Crystal & Symmetry & Functional & Volume per atom [Å³ per atom] & experiment \\
\hline
ZrCdF₆ & R3̄ & r²SCAN+rVV10 & 14.9 & - \\
VAgO₃ & R3̄ & r2SCAN & 11.9 & VAgO3 (C2/c): volume 14.08 Å³/atom (diffraction) \\
YLa₃Sb₂ & P4̄m2 & r2SCAN & 32.7 & - \\
Tl₃Dy & P4/mmm & r2SCAN & 27.8 & - \\
SrRhPb3 & I4mm & PBEsol & 27.8 & - \\
Ge₇Sb₂Se₁₀ & R3̄m & r²SCAN+rVV10 & 24.4 & - \\
InPt₃Sc₂ & P3̄m1 & r2SCAN & 17.7 & - \\
Lu₄PNCl₄ & P3̄m1 & r²SCAN+rVV10 & 20.8 & - \\
BeRaO₂ & Fd3̄m & r2SCAN & 13.4 & - \\
Fe2Co2BeB4 & Immm & r2SCAN & 8.2 & - \\
BPS₄ & I222 & optB86b-vdW & 21.5 & volume 22.15 Å³/atom (diffraction) \\
Zn₂PtNi & P4/mmm & r2SCAN & 12.9 & - \\
BeMg₂Br₆ & P3̄1m & rev-vdW-DF2 & 25.1 & - \\
Co₂Cd₃O₆ & C2/m & r2SCAN & 12.0 & - \\
Ga₂CsOF₅ & I4₁md & HSE06 & 14.6 & - \\
K2Sc2Se3S & Pm & r²SCAN+rVV10 & 24.9 & - \\
CaAlCH & P4/nmm & r2SCAN & 12.9 & - \\
InAuMg₂ & F4̄3m & r2SCAN & 19.5 & - \\
Y₂YbLa₂ & R3̄m & r2SCAN & 36.0 & - \\
Cu₂Ge₃As₄ & I4̄m2 & r2SCAN & 21.4 & - \\
AlNaTe₂ & Pna2₁ & r2SCAN & 34.4 & - \\
CdBaSi & Imma & r²SCAN+rVV10 & 28.3 & - \\
KYSe₂O₆ & Pnma & r2SCAN & 16.8 & volume 16.55 Å³/atom (298 K, diffraction) \\
AgMgO2 & P63/mmc & r2SCAN & 12.3 & - \\